First-principles data

Task: estimate the PET-OMAD-S (machine-learned potential) result for hexagonal ZnCdAsCl in P-6m2 (remark: without LO-TO splitting).
Answer: maximum zone-center phonon frequency (no LO-TO splitting) 241 cm⁻¹

Q: What does MACE-MPA-0 (machine-learned potential) give for monoclinic AlInGa4As6 in Cm (+3.6% biaxial strain in the (001) plane, other dimensions held) (remark: without LO-TO splitting)?
A: The maximum zone-center phonon frequency (no LO-TO splitting) is 303 cm⁻¹.

Q: What does PET-OMat-S (machine-learned potential) give for InAlN2 in P3m1 (+2% biaxial strain in the (0001) plane, other dimensions held) (remark: without LO-TO splitting)?
A: The maximum zone-center phonon frequency (no LO-TO splitting) is 665 cm⁻¹.

Task: estimate the PBE result for an atomically thin sheet of ordered GaTe0.5Se0.5 (+2% uniaxial strain along a shortest lattice vector) (remark: without LO-TO splitting).
Answer: maximum zone-center phonon frequency (no LO-TO splitting) 275 cm⁻¹

Task: estimate the PBE result for tetragonal BaSrOSe in P4/mmm (remark: without LO-TO splitting).
Answer: maximum zone-center phonon frequency (no LO-TO splitting) 189 cm⁻¹

Task: estimate the SevenNet-l3i5 (machine-learned potential) result for HfSiO4 in P-4m2 (remark: without LO-TO splitting).
Answer: maximum zone-center phonon frequency (no LO-TO splitting) 774 cm⁻¹
Measurements on HfSiO4 (I41/amd) find a highest zone-centre phonon of 1018 cm⁻¹ (Raman spectroscopy).

Task: estimate the PET-OMat-S (machine-learned potential) result for orthorhombic MnS2 in Pnma (remark: doubtful: it relaxed to a cell whose proportions differ from the given one's by over 8%; without LO-TO splitting).
Answer: maximum zone-center phonon frequency (no LO-TO splitting) 355 cm⁻¹
Experiment gives MnS2 (pyrite, Pa-3) a highest zone-centre phonon of 480 cm⁻¹ (powder, Raman scattering in diamond anvil cell).

Task: estimate the r2SCAN result for monoclinic Sn3Si2GeO12 in P2 (remark: without LO-TO splitting).
Answer: maximum zone-center phonon frequency (no LO-TO splitting) 1033 cm⁻¹

Task: estimate the PET-OMAD-S (machine-learned potential) result for rhombohedral InAlTe3 in R-3 (remark: without LO-TO splitting).
Answer: maximum zone-center phonon frequency (no LO-TO splitting) 260 cm⁻¹

Q: What does PBEsol give for trigonal Mo2Ni in P-3m1 (remark: without LO-TO splitting)?
A: The maximum zone-center phonon frequency (no LO-TO splitting) is 238 cm⁻¹.

Task: estimate the PBEsol result for Sb2GaP3 in Imm2 (remark: without LO-TO splitting).
Answer: maximum zone-center phonon frequency (no LO-TO splitting) 311 cm⁻¹

Q: What does PBEsol give for trigonal Li3LaBi2 in P-3m1 (+2% biaxial strain in the (0001) plane, other dimensions held) (remark: without LO-TO splitting)?
A: The maximum zone-center phonon frequency (no LO-TO splitting) is 335 cm⁻¹.

Q: What does MACE-MPA-0+D3(BJ) (machine-learned potential) give for ZnTeO4 in F-43m (remark: without LO-TO splitting)?
A: The maximum zone-center phonon frequency (no LO-TO splitting) is 830 cm⁻¹.

Q: What does PET-OMat-S (machine-learned potential) give for β-MoGe2 (+0.5% biaxial strain in the (001) plane) (remark: without LO-TO splitting)?
A: The maximum zone-center phonon frequency (no LO-TO splitting) is 242 cm⁻¹.

Task: estimate the PBEsol result for hexagonal TiNbN2 in P-6m2 (remark: without LO-TO splitting).
Answer: maximum zone-center phonon frequency (no LO-TO splitting) 635 cm⁻¹

Q: What does PBEsol give for a sheet of WS2 (remark: without LO-TO splitting)?
A: The maximum zone-center phonon frequency (no LO-TO splitting) is 438 cm⁻¹.